Calculated properties

formula & symmetry & system & method & remark & electron band mass [m_0] & measured \\
\hline
Zn$_3$Hg$_2$MgTe$_6$ & Pmm2 & - & PBEsol & - & 0.05 & - \\
C$_{10}$H$_{15}$N$_3$S$_8$ & P1 & - & LDA & - & 2.95 & - \\
Ir$_2$SbAsS$_2$ & P2$_1$ & strained +6.75% in shear between [100] and [010] & r2SCAN & - & 0.44 & - \\
CHF$_3$ & P6$_3$ & at 8 GPa & rVV10 & doubtful: two programs disagree under rVV10 & 3.10 & - \\
cesium sodium scandium chloride double perovskite & Fm-3m & -2% biaxial strain parallel to (001) & PBEsol & doubtful: the result may have an error that comes from the set-up or the analysis & 2.32 & - \\
ordered Ga$_{0.625}$Al$_{0.375}$Se$_{0.625}$S$_{0.375}$ & P3m1 & - & TASK & - & 0.77 & - \\
bismuth oxyselenide & I4/mmm & under uniaxial strain of +1.5% in the [100] direction, other dimensions fixed & r2SCAN & doubtful: the result may have an error that comes from the set-up or the analysis & 0.18 & unstrained Bi2O2Se (I4/mmm): electron mass 0.13 m_e (in the basal plane, Shubnikov-de Haas oscillations) \\
Sn$_2$CdBaO$_6$ & R32 & - & PBEsol & - & 0.18 & - \\
Bi$_2$MgO$_4$ & C2/m & at 4.5 GPa & LAK & - & 0.69 & - \\
GaBa$_2$SbO$_6$ & Fm-3m & - & r2SCAN & - & 0.17 & - \\
rhombohedral AlBiO$_3$ & - & [11-20] axis strained uniaxially by -1.2% & MS2 & - & 0.35 & - \\
HfSnW2O10 & Cm & - & r2SCAN & doubtful & 0.51 & - \\
BiSbSeTe$_2$ & R3m & - & vdW-DF-cx & doubtful: the gap is so narrow that the bands may be inverted & 0.18 & - \\
C2H12Ga2N2 & P21/c & at 1.5 GPa & r2SCAN+D4 & doubtful & 1.48 & - \\
LiNbO3-type MgTiO3 & R3c & +2.25% uniaxial strain along [1-100], other dimensions held & PBEsol & doubtful & 1.94 & - \\
Ba$_4$SbTe$_2$I & Cmme & - & r2SCAN & - & 0.37 & - \\